Simulation summary

crystal  space group  system  method  result  experiment
LuGa2AlO6  R3, #146  -  MACE-MPA-0+D3(BJ) (machine-learned potential)  bulk modulus K 194 GPa  -
Ta3Ga2  P4/mbm  +2% biaxial strain in the (110) plane  DFT (r2SCAN)  near-Fermi-level density of states (DOS, window half-width ≈ 0.2 eV) 0.324 states/eV per atom; E_strained − E_unstrained 13.99 meV atom⁻¹; half-trace of the in-plane stress tensor (compression negative) 6.650 GPa  -
magnesium metasilicate  C2/m, #12  uniaxial strain ε = +1.5% along [010]  DFT-PBEsol  atomic volume 10.2 Å^3/atom  unstrained MgSiO3 (Pbca): volume 10.39 Å³/atom (diffraction)
HfMoN2  P-3m1, #164  biaxial ε∥ = +1.6%, (11-20) plane  DFT (r2SCAN)  lattice parameter along the a axis 2.986 Å; lattice parameter c 5.844 Å; density ρ 11.28 g cm⁻³; average nearest-neighbor distance 2.245 Å; smallest first-neighbour distance of hafnium 2.258 Å; largest Hf–ligand distance in the first coordination shell 2.264 Å  -
InSn3  Fm-3m, #225  -  PET-MAD-S 1.6 (machine-learned potential)  elastic stiffness coefficient c11 40.38 GPa; elastic stiffness coefficient c12 51.97 GPa; elastic stiffness coefficient c44 14.06 GPa  -
La2SSe2  P-6m2, #187  +2.4% biaxial strain in (10-10), no Poisson relaxation  DFT-PBE  calculated minimum vertical band gap 1.589 eV  -
VReSe2S2  -  nanosheet, uniaxial strain εyy = +1%, y in-plane and ⊥ shortest lattice vector  PET-OMAD-S+D3(BJ) (machine-learned potential)  E_strained − E_unstrained 1.014 meV atom⁻¹; uniaxial stress as force per unit width (positive for tension) 1.083 N/m  -
niobium(III) nitride  Fm-3m, #225  -  DFT-PBE  polycrystalline P-wave velocity 7.678 km s⁻¹; S-wave velocity of the polycrystalline material 3.999 km s⁻¹; Debye temperature from elastic constants 602.7 K  Debye temperature 363 K (calorimetric, heat capacity); NbN (hexagonal epsilon-NbN, P63/mmc): longitudinal speed of sound 8.77 km/s (ceramic, 300 K, ultrasonic interferometry), transverse speed of sound 4.91 km/s (ceramic, 300 K, ultrasonic interferometry)